According to PBE0, L12 ThRh3 has a lattice parameter a of 4.088 Å. Experimentally, it has a = 4.139 Å (diffraction).